{"compound": "Bi2Sc2Sb2S9", "space_group": "Cm", "method": "r2SCAN+D3(BJ)", "m_h* (harmonic average over directions) [m_e]": 0.523}
{"compound": "Si2CGe", "space_group": "Cm", "method": "LAK", "density of states within about 0.4 eV of the Fermi energy [states/eV per atom]": 0.056}
{"compound": "SnWTi2", "space_group": "Cmcm", "system": "+2.25% [010]/[001] shear strain", "method": "OFR2", "density of states within about 0.2 eV of the Fermi energy [states/eV per atom]": 0.382}
{"compound": "Au6Mn5", "space_group": "Immm", "system": "at 4 GPa", "method": "DFT-PBEsol", "lattice parameter a [Å]": 4.290, "b [Å]": 6.355, "lattice parameter c [Å]": 12.56, "mass density [g/cc]": 14.12, "average nearest-neighbor distance [Å]": 2.633, "minimum first-shell distance around Au [Å]": 2.577}
{"compound": "ordered Cd0.5Zn0.5Se0.25Te0.75", "space_group": "Fmm2", "system": "atomic ordering with C2 symmetry", "method": "DFT (r2SCAN)", "average volume per atom [A^3/atom]": 30.2}
{"compound": "CaB2O4", "space_group": "I4/m", "method": "HSE06+BSE", "lowest direct exciton binding energy [eV]": 0.968, "lowest bright exciton energy [eV]": 6.348, "refractive index at λ = 589 nm from the Bethe–Salpeter equation": 1.729}
{"compound": "BaPt2P", "space_group": "I41/amd", "system": "+4.5% biaxial strain in the (110) plane", "method": "hybrid DFT (HSE06)", "calculated VBM–CBM gap [eV]": 0.00}
{"compound": "Sr2IrBiO6", "space_group": "P-1", "method": "DFT-PBEsol", "remark": "not the ground state", "net magnetic moment μ [μB/atom]": 0.11}
{"compound": "CaSnS2", "space_group": "P4/mmm", "method": "RPA@r2SCAN", "remark": "doubtful: it includes the strain energy of another functional's geometry", "total-energy difference E − E_P21/m [meV per atom]": -13.61}
{"compound": "Zn3N2", "space_group": "Fmmm", "system": "[001] axis strained uniaxially by -3.6%", "lab value": "Zn3N2 (cubic anti-bixbyite, Ia-3): band gap 1.15 eV (film, optical transmittance and reflectance)", "method": "DFT (r2SCAN)", "calculated VBM–CBM gap [eV]": 0.00}
{"compound": "CoCu5", "space_group": "P4/mmm", "method": "DFT-PBEsol", "heat of formation [eV atom⁻¹]": 0.07}
{"compound": "FePdF6", "space_group": "R-3", "method": "DFT (r2SCAN)", "heat of formation [eV atom⁻¹]": -2.00}
{"compound": "Bi2CdSn2", "space_group": "I4/mmm", "method": "DFT-PBEsol", "heat of formation [eV atom⁻¹]": 0.14}
{"compound": "La2YIn3Te6", "space_group": "C2/m", "method": "hybrid DFT (HSE06)", "calculated min. direct gap [eV]": 1.347, "m_h* (harmonic average over directions) [m_e]": 0.183}
{"compound": "Al5Ga2P4As3", "space_group": "R3m", "system": "in the unit cell of In2Al5P4As3", "method": "DFT (r2SCAN)", "m_h* (harmonic average over directions) [m_e]": 0.245}
{"compound": "In2AlN2P", "space_group": "P3m1", "method": "PET-OMAD-S (machine-learned potential)", "lowest zone-center optical phonon frequency (negative if imaginary) [cm-1]": 32.90}
{"compound": "BaIrSiO6", "space_group": "P312", "system": "+4.5% shear strain between [0001] and [11-20]", "method": "hybrid DFT (HSE06)", "maximum spin magnetic moment on a single atom [μ_B]": 1.582}
{"compound": "ZnP2", "space_group": "R3m", "method": "DFT (r2SCAN)", "density of states within about 0.2 eV of the Fermi energy [states/eV per atom]": 0.305, "average v_F [10⁵ m/s]": 9.735}
{"compound": "Si2CN4", "space_group": "Aea2", "system": "(010) biaxial strain, ε = -4.5%", "method": "GFN1-xTB (tight binding)", "electron effective mass m* [m_e]": 1.64}
{"compound": "Cd4SnS3Se2", "space_group": "R3m", "method": "DFT-PBEsol", "calculated min. direct gap [eV]": 0.625}
{"compound": "In2PbO4", "space_group": "Fd-3m", "system": "in the unit cell of CaIn2O4", "method": "hybrid DFT (HSE06)", "Poisson's ratio (Voigt–Reuss–Hill average)": 0.440, "longitudinal sound velocity v_l (polycrystalline) [km/s]": 4.930, "speed of sound (shear waves, polycrystal) [km/s]": 1.610, "Debye temperature from elastic wave velocities [K]": 224.8}
{"compound": "AlLu4SiNO8", "space_group": "P2_1/c", "method": "hybrid DFT (HSE06)", "calculated VBM–CBM gap [eV]": 5.07}
{"compound": "GaAl2As3", "space_group": "P3m1", "method": "DFT-PBEsol", "speed of sound (shear waves, polycrystal) [km/s]": 3.104, "Debye temperature from elastic wave velocities [K]": 362.1}
{"compound": "HgCu2SiSSe3", "space_group": "Cm", "method": "optB88-vdW+U", "electron effective mass m* [m_e]": 0.08}